Calculated properties

Q: What does DFT (PBEsol) give for a freestanding sheet of V₂CdBr₆?
A: The highest spin moment of any atom is 2.615 μ_B.

Task: estimate the DFT-LDA result for Y₂MnSe₄ (I4₁/amd).
Answer: highest spin moment of any atom 4.684 μ_B

Q: What does r2SCAN meta-GGA give for substitutional rubidium on the cesium site (RbCs) in Cs₂RuCl₆ (Fm3̄m) (substitution level 1/8) (remark: doubtful: the cells may be in different spin or electronic states, so their differences needn't come from the stated change)?
A: The highest spin moment of any atom is 1.464 μ_B.

Task: estimate the r2SCAN+rVV10 result for K₂MnGeF₆ (R3̄).
Answer: highest spin moment of any atom 4.391 μ_B

Task: estimate the DFT-LDA result for a thin film exposing the (111) face of MoO₂ (thickness t ≈ 8 Å) (remark: doubtful).
Answer: highest spin moment of any atom 1.478 μ_B

Task: estimate the DFT-LDA result for a sheet of MnTe2S6 (C2/m) (2 layers).
Answer: highest spin moment of any atom 2.705 μ_B

Q: What does vdW-DF-cx give for NiWO₄ (P2₁/c)?
A: The highest spin moment of any atom is 1.504 μ_B.
In the lab, NiWO4 (P2/c) shows an ordered moment of 2.25 μB (for Ni, by neutron diffraction, on a single crystal).

Task: estimate the r2SCAN meta-GGA result for a (101̄0)-oriented surface of BaV₂CoO₈ (P3̄) (film thickness 8.9 Å).
Answer: highest spin moment of any atom 3.155 μ_B

Q: What does HISS give for KSr₂RuO₅ (Immm) (remark: not the ground state)?
A: The highest spin moment of any atom is 1.934 μ_B.

Task: estimate the DFT (PBEsol) result for a neutral cobalt monovacancy (VCo) in Sr₂CoZnO₂Se₂ (Cm) (calculated in a cell of 32 atoms).
Answer: highest spin moment of any atom 1.962 μ_B

Q: What does DFT (PBEsol) give for KNdW₂O₈ (C2/m)?
A: The highest spin moment of any atom is 2.885 μ_B.

Q: What does rVV10 give for Cd4Sn8Zn4O15N (Cm) (remark: doubtful: the moment doesn't fit the electron count, so bands are partly filled on this k-mesh)?
A: The highest spin moment of any atom is 0.107 μ_B.

Task: estimate the DFT (PBEsol) result for the (110) surface of MnZn2N3 (Cmc21) (9.4 Å film) (remark: not the ground state; doubtful: the result may have an error that comes from the set-up or the analysis).
Answer: highest spin moment of any atom 1.543 μ_B

Q: What does HSE06 hybrid DFT give for Nd₂Bi₃SbO₈I₂ (I4mm)?
A: The highest spin moment of any atom is 2.829 μ_B.

Task: estimate the MS-B86bl result for Ag₃CuF₈ (R3̄m) (remark: doubtful: the run may have ended in a false, metastable or unconverged electronic or spin state).
Answer: highest spin moment of any atom 0.000 μ_B

Task: estimate the DFT (PBEsol) result for a (110)-oriented surface of MoMnAs (F4̄3m) (film thickness 11.9 Å).
Answer: highest spin moment of any atom 1.352 μ_B

Task: estimate the vdW-DF result for spinel Ni₂GeO₄.
Answer: highest spin moment of any atom 1.574 μ_B
Measurements on Ni2GeO4 (Fd-3m) find an ordered moment of 2.2 μB (spinel, for Ni, neutron diffraction).

Q: What does rev-vdW-DF2 give for V₃Cr₃Pd₂ (R32)?
A: The highest spin moment of any atom is 0.000 μ_B.

Q: What does BEEF-vdW give for Cu₂MgZnP₄O₁₄ (C2)?
A: The highest spin moment of any atom is 0.667 μ_B.

Task: estimate the r2SCAN meta-GGA result for Gd2O2Te (I4/mmm).
Answer: highest spin moment of any atom 6.754 μ_B

Q: What does r2SCAN meta-GGA give for CsVMo₂O₈ (P3̄m1)?
A: The highest spin moment of any atom is 1.495 μ_B.

Q: What does HSE06 hybrid DFT give for a (112̄0)-oriented surface of RbGeVCl₆ (P312) (film thickness 9.8 Å)?
A: The highest spin moment of any atom is 1.826 μ_B.

Q: What does DFT (PBEsol) give for a (001)-oriented surface of MnAu₈Cu₂ (C2/m) (film thickness 12.1 Å) (remark: doubtful: the result may have an error that comes from the set-up or the analysis)?
A: The highest spin moment of any atom is 4.031 μ_B.

Q: What does BEEF-vdW give for ilmenite NiTiO3 (R-3) (remark: not the ground state)?
A: The highest spin moment of any atom is 1.545 μ_B.
In the lab, it shows an ordered moment of 2.3 μB (for Ni, neutron diffraction).

Task: estimate the PBEsol+U+SOC result for a (101̄0)-oriented surface of BaCoO₂ (P3₁21) (film thickness 6.6 Å).
Answer: highest spin moment of any atom 2.717 μ_B and largest single-atom μ_orb (magnitude) 0.213 μ_B

Task: estimate the r2SCAN meta-GGA result for Na₄NpO₅ (I4/m).
Answer: highest spin moment of any atom 1.257 μ_B

Task: estimate the HSE06 hybrid DFT result for a (010)-oriented surface of LiAg₃Ru₂O₆ (C2/m) (film thickness 4.4 Å).
Answer: highest spin moment of any atom 0.442 μ_B

Task: estimate the TASK result for defect antifluorite Li₆CoO₄.
Answer: highest spin moment of any atom 2.605 μ_B

Task: estimate the PBEsol+U+D3 result for a (010) film of CaMgO2 (about 9 Å thick, with Cu for the outermost Mg).
Answer: highest spin moment of any atom 0.632 μ_B

Task: estimate the rMS-RPBEl result for substitutional thallium on the indium site (TlIn) in In₂CuMnS₄ (I4̄2m) (substitution level 1/8).
Answer: highest spin moment of any atom 4.288 μ_B

Q: What does rVV10 give for MnS₂O₆F₂ (P3̄)?
A: The highest spin moment of any atom is 4.362 μ_B.

Q: What does r2SCAN+D3(BJ) give for a Re atom occupying a Sn lattice site in scrutinyite-type tin dioxide (on 1 of 8 sublattice sites) (remark: doubtful: differences from other cells or methods may come from unequal k-meshes, smearings or other settings)?
A: The highest spin moment of any atom is 1.740 μ_B.